Computed values

Cu2As2O7 (C2/m) by r2SCAN → average volume per atom 11.7 Å3/atom [observed: Cu2As2O7 (C2/c): volume 12.40 Å³/atom (293 K, diffraction)]
Ca₂Ge₄MnNi₃ (P4̄m2) by r2SCAN → average volume per atom 16.7 Å3/atom
Cl₁₈KLuTa₆ (R3) by r2SCAN → average volume per atom 24.5 Å3/atom
NbPtAu (Cmcm) by r2SCAN → average volume per atom 16.5 Å3/atom
Bi₂Li₃Nd (P3̄m1) by r2SCAN → average volume per atom 23.7 Å3/atom [observed: volume 23.26 Å³/atom (200 K, diffraction)]
GdTe₆Tl₉ (I4/m) by r2SCAN+rVV10 → average volume per atom 32.5 Å3/atom
Sc3Mg2Cu3 (Immm) by r2SCAN → average volume per atom 18.2 Å3/atom
F₆Ga₂Hf (P3̄m1) by r2SCAN+rVV10 → average volume per atom 18.2 Å3/atom
Au₂NSSr₆ (P2₁/c) by r2SCAN+rVV10 → average volume per atom 30.0 Å3/atom
AuLa₂Rh₃Sb₄ (P4̄m2) by r2SCAN → average volume per atom 22.4 Å3/atom
Au₄Si (C222₁) by r2SCAN → average volume per atom 18.3 Å3/atom
platinum(II) bromide (P2₁/c) by r2SCAN+rVV10 → average volume per atom 26.8 Å3/atom